{"formula": "rhombohedral KNaSn2Cl6", "sg": "R3, No. 146", "xc": "B3PW91", "calculated smallest direct gap [eV]": 4.586}
{"formula": "tetragonal SrCuSn3", "sg": "I4mm, No. 107", "case": "on the lattice of SrCuGe3", "xc": "DFT (r2SCAN)", "resistivity times mean free path, ρλ (along c) [10⁻¹⁶ Ω m²]": 67.97}
{"formula": "rhombohedral MgCd2ZnSe4", "sg": "R3m, No. 160", "xc": "DFT-LDA", "electron effective mass [m_e]": 0.07}
{"formula": "Rh2Ga2Ge", "sg": "P-3m1", "xc": "AM05", "density of states within about 0.2 eV of the Fermi level [states/eV per atom]": 0.514}
{"formula": "NbO-type WN", "case": "-2% biaxial strain in the (001) plane", "xc": "DFT (PBEsol)", "density of states within about 0.2 eV of the Fermi level [states/eV per atom]": 0.282, "Drude plasma energy (mean over directions) [eV]": 5.814, "Drude plasma energy (in the basal plane) [eV]": 5.797, "Drude plasma energy (along c) [eV]": 5.848, "resistivity times mean free path, ρλ (mean over directions) [10⁻¹⁶ Ω m²]": 10.48, "resistivity times mean free path, ρλ (in the basal plane) [10⁻¹⁶ Ω m²]": 10.50}
{"formula": "L12 FePt3", "measured": "volume = 14.42 Å³/atom (diffraction)", "xc": "DFT (r2SCAN)", "remark": "not the ground state", "volume [Å³/atom]": 14.7}
{"formula": "trigonal HfZrTiS6", "sg": "P3m1, No. 156", "case": "+0.75% uniaxial strain along [11-20]", "xc": "rVV10", "energy relative to the unstrained cell [meV/atom]": 0.322, "uniaxial stress, positive in tension [GPa]": 0.920}
{"formula": "hexagonal La2YScO6", "sg": "P-6m2, No. 187", "xc": "MACE-MPA-0+D3(BJ) (machine-learned potential)", "bulk modulus [GPa]": 107}
{"formula": "trigonal AlSnSe3", "sg": "P-31m, No. 162", "case": "on the lattice of InSnSe3", "xc": "rVV10", "calculated band gap [eV]": 0.00}
{"formula": "monoclinic Bi2Se2IBr", "sg": "Pm, No. 6", "xc": "DFT-LDA", "highest zone-centre vibration of the computed cell [cm⁻¹]": 180.6, "energy of mixing from BiSeI and BiSeBr in the P21/m structure [meV/atom]": 0.097}
{"formula": "CuAu-ordered CuAlSe2", "xc": "rVV10", "energy relative to the I-42d structure [meV/atom]": 116.9}
{"formula": "tetragonal Zr2Nb2Pd", "sg": "I4/mmm, No. 139", "xc": "DFT (PBEsol)", "elastic constant C33 [GPa]": 214.2, "elastic constant C44 [GPa]": 42.94, "Drude plasma energy (mean over directions) [eV]": 4.712, "Drude plasma energy (in the basal plane) [eV]": 5.049, "Drude plasma energy (along c) [eV]": 3.952, "resistivity times mean free path, ρλ (mean over directions) [10⁻¹⁶ Ω m²]": 9.823}